Q: What does r²SCAN give for the Mg-Pt-In compound MgPt₂In (I4/mmm) (-1.5% biaxial strain in the (001) plane)?
A: The lowest optical phonon frequency at Γ (imaginary shown as negative) is 84.13 cm^-1.

Q: What does r2SCAN+rVV10 give for the Li-Ga compound Li₃Ga (Fm-3m) (remark: doubtful: it includes the strain energy of another functional's geometry)?
A: The E_f is -0.22 eV/atom.

Q: What does LDA give for MgSc2SiN4 (I-42m)?
A: The theoretical Eg is 2.45 eV.

Task: estimate the LDA result for Bi2 I1 La1 O4 (P4/mmm).
Answer: cell volume per atom 18.5 Å3/atom
Measurements on Bi2 I1 La1 O4 (P4/mmm) find a volume of 19.32 Å³/atom (diffraction).

Task: estimate the GGA-PBEsol result for Y₄Hf₃ZrAs₄ (yttrium hafnium zirconium arsenide) (C2/m).
Answer: E_f -1.02 eV/atom

Task: estimate the GGA-PBEsol result for ScIn₃O₆ (scandium indium oxide) (R3).
Answer: lowest optical phonon frequency at Γ (imaginary shown as negative) 130.7 cm^-1, mean clamped-ion dielectric constant 4.886, static refractive index n(0) averaged over directions 2.210 and ne − no -0.070

Q: What does vdW-DF2 give for C1 N1 Zr2 (P4mm)?
A: The E_f is -1.39 eV/atom.

Q: What does GGA-PBEsol give for Pb2Cd2Se3Te (Pm)?
A: The theoretical Eg (direct) is 1.219 eV.